crystal	symmetry	method	remark	result	experiment
Al4 As5 In2 P1	P3m1	WC	-	me* 0.09 m0	-
UPd2Al3	P6/mmm	DFT (r2SCAN)	not the ground state	electronic density of states near the Fermi level (within about 0.2 eV) 0.571 states/eV per atom; spin polarisation near the Fermi level 36.00 %; largest atomic spin magnetic moment 2.458 μ_B	ordered moment = 0.85 μB (hexagonal, for U)
C8H18N2S4	C2/m	rVV10	-	calculated min. direct gap 1.936 eV	-
Co3 Ge4 Pt1	C2/m	r2SCAN+rVV10	-	formation energy from the elements -0.13 eV atom⁻¹	-